Simulation summary

DD-RSH-CAM with spin-orbit coupling predicts that TlOCN (Ima2, orthorhombic) has a computed E_g of 4.3 eV. hybrid DFT (HSE06) gives Hf(CN2)2 (hafnium carbodiimide) (Pbcn, orthorhombic) a computed E_g of 4.1 eV. HSE06 with spin-orbit coupling gives orthorhombic bismuth tantalate a computed E_g of 4.2 eV. In the lab, BiTaO4 (phase not stated) shows a band gap of 2.7 eV. G0W0 with spin-orbit coupling predicts that GeAs2O7 (R-3c, rhombohedral) has a computed E_g of 6.1 eV. DFT (r2SCAN) predicts that Ta3Ru5 (Pbam, orthorhombic) has a computed E_g of 0.0 eV. DD-RSH-CAM with spin-orbit coupling gives CuBS2 (Pna2_1, orthorhombic) a computed E_g of 3.7 eV. In experiments on CuBS2 (I-42d), the band gap is 3.61 eV (powder, UV-Vis diffuse reflectance). DFT (r2SCAN) gives Ag2CuSbS4 (I-42m) a computed E_g of 0.0 eV. DFT (r2SCAN) gives Fe4AlSb2 (I4/mcm, tetragonal) a computed E_g of 0.0 eV. hybrid DFT (HSE06) gives WMoTeSe3 (Pm, monoclinic) a computed E_g of 1.1 eV. hybrid DFT (HSE06) gives Ga2Te3 (gallium(III) telluride) (I-4, tetragonal) a computed E_g of 0.5 eV. As measured, Ga2Te3 (sphalerite type, F-43m) has a band gap of 1.1 eV. hybrid DFT (HSE06) predicts that CaUO4 (R-3m) has a computed E_g of 3.9 eV. DFT (r2SCAN) predicts that LiLaCuAl (F-43m, cubic) has a computed E_g of 0.0 eV. hybrid DFT (HSE06) gives WO3 (tungsten trioxide) (Pnma, orthorhombic) a computed E_g of 3.0 eV. Measurements on WO3 (P21/c) find a band gap of 2.7 eV (indirect). hybrid DFT (HSE06) gives Nb2O5 (niobium pentoxide) (P2_1/c, monoclinic) a computed E_g of 3.3 eV. As measured, Nb2O5 (amorphous) has a band gap of 3.4 eV. HSEsol gives RbTh2P3 (P-3m1, trigonal) a computed E_g of 1.3 eV. DFT (r2SCAN) gives CaMoO3 (Pnma) (no spin) a computed E_g of 0.0 eV. hybrid DFT (HSE06) predicts that Cr3RuO6 (C2) has a computed E_g of 2.0 eV. DFT (r2SCAN) predicts that Ti5PtB8 (P-6m2, hexagonal) has a computed E_g of 0.0 eV. hybrid DFT (HSE06) gives Sc6TiNb5O24 (P-1, triclinic) a computed E_g of 1.9 eV. DFT (r2SCAN) gives ScTi5N3 (Pmn2_1, orthorhombic) a computed E_g of 0.0 eV. hybrid DFT (HSE06) gives In6Ga17IrO36 (P1, triclinic) a computed E_g of 1.8 eV. hybrid DFT (HSE06) gives Ca2PtSi (Cmcm) a computed E_g of 0.0 eV. hybrid DFT (HSE06) predicts that K2PaTaO6 (Fm-3m, cubic) has a computed E_g of 4.9 eV. hybrid DFT (HSE06) gives Si19C20 (P31m, trigonal) a computed E_g of 2.6 eV.